First-principles data

With revPBE+D3, we obtain for olivine-type Tm₂ZnS₄ a cell volume per atom of 22.5 Å^3/atom. Experiment gives it a volume of 23.21 Å³/atom (diffraction).
With HSE06 hybrid DFT, we obtain for MgIn2S4 (space group Imma) (on the r2SCAN structure) a calculated smallest direct band-gap energy Eg,dir of 1.98 eV.
Calculations on FeV₂O₄ (space group #227) with HSE06+D3 (remark: D3 may have made this false) yield a total magnetic moment per atom of 1.14 Bohr magnetons per atom. When FeV2O4 (Fd-3m) is measured, the saturation moment per atom is 0.279 μB (spinel, 4.2 K).
Calculations on rhombohedral BiI₃ (on the r2SCAN+rVV10 structure) with HISS yield a calculated smallest direct band-gap energy Eg,dir of 3.31 eV. When it is measured, the smallest direct gap is 1.96 eV (single crystal, spectroscopic ellipsometry).
Calculations on diamond cubic Si (space group Fd-3m) with revPBE yield an electronic part of the relative permittivity (εel) of 12.8. When it is measured, the electronic permittivity is 12.1.
With PBE+D3, we obtain for Mn₁₅Si₂₆ (space group #122) a lattice parameter a of 5.433 angstrom and a c of 64.316 angstrom. Measurements on Mn15Si26 (I-42d) find a = 5.53 Å (approximate, common to the higher manganese silicides).
With SCAN, we obtain for wolframite-type ZnWO₄ a bulk modulus of 165 GPa. In the lab, it shows a bulk modulus of 145 GPa (wolframite).
Calculations on Li2PbGeS4 (space group I-42m) with r2SCAN0 yield a formation enthalpy of -0.99 eV/atom.
With r2SCAN0, we obtain for rocksalt YbSe a calculated smallest direct band-gap energy Eg,dir of 2.28 eV.
Calculations on BaIrO₃ (space group #221) with r2SCAN0 yield a spin moment of iridium of 0.47 Bohr magnetons.
With PBE0, we obtain for tetragonal CsAuI₃ perovskite a cell volume per atom of 44.7 Å^3/atom. In the lab, CsAuI3 (I4/mmm) shows a volume of 41.49 Å³/atom (297 K, diffraction).
Calculations on SmCrO₃ (space group #62) with PBE0 yield a cell volume per atom of 11.2 Å^3/atom. Experimentally, SmCrO3 (Pm-3m) has a volume of 11.50 Å³/atom (diffraction).
With SCAN, we obtain for CePO4 (space group P21/c) a calculated VBM–CBM gap of 0.99 eV.
With r2SCAN+rVV10, we obtain for CdCl₂ (space group #166) (remark: the highest polar mode's) a Γ-point TO mode frequency of 208 cm^-1.
Calculations on BaNd₂Ti₃O₁₀ (space group #11) with r2SCANh (remark: it relaxed far from the starting structure) yield a cell volume per atom of 13.1 Å^3/atom. In experiments on it, the volume is 12.99 Å³/atom (diffraction).
With DD-RSH-CAM with spin-orbit coupling, we obtain for Tl₃AsS₄ fangite (on the r2SCAN+rVV10 structure) a calculated smallest direct band-gap energy Eg,dir of 2.38 eV. When it is measured, the band gap is 1.8 eV.
Calculations on B1 SrS with r2SCAN0 (remark: without LO-TO splitting) yield an ω_max(Γ) of 188 cm^-1. As measured, it has a zone-centre TO phonon of 194 cm⁻¹ (NaCl type).
Calculations on K₂CuNbS₄ (space group #70) with r2SCAN meta-GGA yield a cell volume per atom of 26.5 Å^3/atom. In experiments on it, the volume is 26.50 Å³/atom (diffraction).
With r2SCAN+D4, we obtain for alpha-MoO₃ (remark: the highest polar mode's) a Γ-point TO mode frequency of 1054 cm^-1.
Calculations on CuAu-type NbIr with OFR2 yield a c33 of 471 GPa, a c44 of 137 GPa and a c66 of 49.3 GPa.
With HSEsol, we obtain for CsCl-type ZrRu a cell volume per atom of 16.8 Å^3/atom. Experiment gives it a volume of 17.16 Å³/atom (diffraction).
With BEEF-vdW, we obtain for CsSCN (space group #62) a c33 of 20.0 GPa, a c44 of 1.8 GPa and a c66 of 2.7 GPa.
Calculations on CaPtO3 (space group Cmcm) with rev-vdW-DF2 yield a lattice parameter a of 3.161 angstrom, a unit-cell parameter b of 9.874 angstrom and a c of 7.374 angstrom. In experiments on it, a = 3.126, b = 9.92, c = 7.351 Å (on the paper's own axes).
Calculations on Pb₃O₄ (space group #135) with DFT (PBE) yield a lattice parameter a of 9.049 angstrom and a c of 6.784 angstrom. Experiment gives it a = 8.815, c = 6.565 Å (minium).